First-principles data

1. cesium tin triiodide in No. 62: rVV10 (remark: it relaxed far from the starting structure) lattice parameter along the a axis 9.053 Å, lattice parameter b 12.443 Å, cell length c 8.226 Å [expt.: a = 10.35, b = 4.763, c = 17.684 Å (300 K, diffraction, on the paper's own axes)]
2. RbPSe6 in No. 29: PBEsol lattice parameter along the a axis 11.870 Å, lattice parameter b 6.769 Å, cell length c 11.206 Å [expt.: a = 11.776, b = 6.858, c = 11.46 Å (293 K, diffraction, on the paper's own axes)]
3. Fe2SiO4 in Pnma: r²SCAN+rVV10 lattice parameter along the a axis 10.335 Å, lattice parameter b 6.041 Å, cell length c 4.813 Å [expt.: a = 4.816, b = 10.447, c = 6.083 Å (olivine, 10 K, Pbnm setting, neutron powder diffraction, on the paper's own axes)]
4. LuAu2 in No. 139: PBE lattice parameter along the a axis 3.687 Å, cell length c 8.990 Å [expt.: a = 3.623, c = 8.875 Å (MoSi2 type)]
5. ErPt3 in Pm-3m: optB88-vdW lattice parameter along the a axis 4.101 Å [expt.: a = 4.05 Å (ordered Cu3Au type)]
6. vacancy-ordered double perovskite cesium tin(IV) bromide in No. 225: BEEF-vdW lattice parameter along the a axis 11.361 Å [expt.: a = 10.826 Å (cubic vacancy-ordered perovskite, powder XRD)]
7. rutile ferrous fluoride in No. 136: r2SCAN lattice parameter along the a axis 4.661 Å, cell length c 3.339 Å [expt.: a = 4.7, c = 3.31 Å (rutile)]
8. Er-211 (Er-211): HSEsol lattice parameter along the a axis 11.938 Å, lattice parameter b 5.558 Å, cell length c 7.004 Å [expt.: a = 12.12, b = 5.613, c = 7.093 Å (diffraction, on the paper's own axes)]
9. β-strontium carbodiimide: r²SCAN+D4 lattice parameter along the a axis 3.957 Å, cell length c 15.090 Å [expt.: a = 3.973, c = 15.028 Å (293 K, diffraction)]
10. CsCl-type TiRu: rVV10 lattice parameter along the a axis 3.099 Å [expt.: a = 3.06 Å (CsCl type)]
11. Ba2B10O17 in No. 2: HSEsol (remark: it relaxed far from the starting structure) lattice parameter along the a axis 6.693 Å, lattice parameter b 9.883 Å, cell length c 10.090 Å, lattice angle α 75.67 deg, ∠(a, c) 82.60 deg, γ 72.69 deg
12. Nd3Ga3Ge2O10S3 in P-62c: PBEsol lattice parameter along the a axis 10.016 Å, cell length c 7.316 Å [expt.: a = 10.016, c = 7.337 Å (hexagonal, single crystal)]
13. B2 YCu: MS2 lattice parameter along the a axis 3.454 Å [expt.: a = 3.476 Å (CsCl type, 298 K)]
14. layered LiVO2: revPBE lattice parameter along the a axis 2.895 Å, cell length c 15.034 Å [expt.: a = 2.841, c = 14.75 Å (layered)]
15. double perovskite cesium sodium iron chloride: PBE+D3 lattice parameter along the a axis 10.345 Å [expt.: a = 10.278 Å (30 K, neutron powder diffraction)]
16. aluminum oxide chloride in No. 59: PBE+D3 lattice parameter along the a axis 3.151 Å, lattice parameter b 3.637 Å, cell length c 7.856 Å [expt.: a = 3.61, b = 3.62, c = 7.67 Å (diffraction, on the paper's own axes)]
17. C54 titanium disilicide in No. 70: r2SCAN lattice parameter along the a axis 4.785 Å, lattice parameter b 8.232 Å, cell length c 8.529 Å [expt.: a = 4.8, b = 8.268, c = 8.552 Å (diffraction, on the paper's own axes)]
18. alpha-Sr3(PO4)2 in R-3m: revTPSS lattice parameter along the a axis 5.393 Å, cell length c 19.865 Å [expt.: a = 5.39, c = 19.785 Å (diffraction)]
19. catangasite (Ca3Ga3TaSi2O14): r²SCAN0 lattice parameter along the a axis 8.069 Å, cell length c 4.956 Å [expt.: a = 8.11, c = 4.983 Å (single crystal, single-crystal X-ray diffraction)]
20. gamma-cuprous bromide in No. 216: revPBE+D3 lattice parameter along the a axis 5.600 Å [expt.: a = 5.68 Å (cubic)]
21. Eu3In2P4 in No. 58: r²SCAN0 lattice parameter along the a axis 6.845 Å, lattice parameter b 16.107 Å, cell length c 4.266 Å [expt.: a = 6.699, b = 16.097, c = 4.271 Å (90 K, diffraction, on the paper's own axes)]
22. double perovskite tricalcium tungstate: RPBE lattice parameter along the a axis 5.631 Å, lattice parameter b 5.909 Å, cell length c 9.919 Å, ∠(a, c) 124.48 deg [expt.: a = 5.54, b = 5.79 Å (powder XRD, on the paper's own axes)]
23. mercury(II) sulfate in No. 31: r²SCAN+rVV10 lattice parameter along the a axis 6.621 Å, lattice parameter b 4.741 Å, cell length c 4.803 Å [expt.: a = 6.581, b = 4.785, c = 4.821 Å (diffraction, on the paper's own axes)]
24. K3B6O10Br in No. 160: PBEsol lattice parameter along the a axis 10.105 Å, cell length c 8.895 Å [expt.: a = 10.125, c = 8.869 Å (296 K, diffraction)]